tetragonal Tl<sub>2</sub>HgSiTe<sub>4</sub> (#125) | r²SCAN+rVV10 | compression modulus: 27 GPa
Ti4Al2CN (P-3m1) | DFT-r2SCAN | compression modulus: 155 GPa [experiment: Ti2AlC0.5N0.5 (alloy, P63/mmc): bulk modulus = 152 GPa (300 K, resonant ultrasound spectroscopy)]